Simulation summary

Compound & Symmetry & Case & Theory & Remark & Result & measured \\
\hline
Ba$_3$Nb$_2$O$_9$Sr & P6$_3$/mmc, no. 194 & -2.25% biaxial strain in the (0001) plane & r²SCAN & - & energy relative to the unstrained cell 10.37 meV/atom; mean in-plane stress, positive in tension -4.323 GPa & - \\
CoAg3 & P-6m2 & -2% biaxial strain in the (0001) plane & EAM (force field) & - & energy relative to the unstrained cell 9.686 meV/atom; mean in-plane stress, positive in tension -5.218 GPa & - \\
CrO & P42/mmc & -1.6% biaxial strain in the (001) plane & r²SCAN & - & mean electron effective mass 0.89 m_e & - \\
PtSi & Fm-3m & at 12 GPa & PET-MAD-S 1.6 (machine-learned potential) & - & volume 14.9 Å³/atom & PtSi (Pnma) at ambient pressure: volume 14.95 Å³/atom (diffraction) \\
MnO$_6$Sr$_2$Ti & P4/mmm, no. 123 & - & GGA-PBEsol & not the ground state; doubtful & density of states within about 0.2 eV of the Fermi level 0.097 states/eV per atom; spin polarisation near the Fermi level 69.00 % & - \\
Se$_4$TaW & - & atomically thin sheet & r²SCAN & - & density of states within about 0.2 eV of the Fermi level 0.473 states/eV per atom & - \\
Ruddlesden–Popper Ag$_2$La$_2$O$_{10}$Ti$_3$ & - & - & LDA & - & volume 11.8 Å³/atom & volume 12.43 Å³/atom (diffraction) \\
ordered Hf$_{0.5}$Ti$_{0.5}$O$_2$ & I$\bar{4}$m2, no. 119 & - & GGA-PBEsol & - & formation energy -3.28 eV/atom & HfTiO4 (orthorhombic alpha-PbO2 type, disordered, Pbcn): formation enthalpy -2034 kJ/mol (powder, 298 K, oxide-melt solution calorimetry with tabulated oxide enthalpies) \\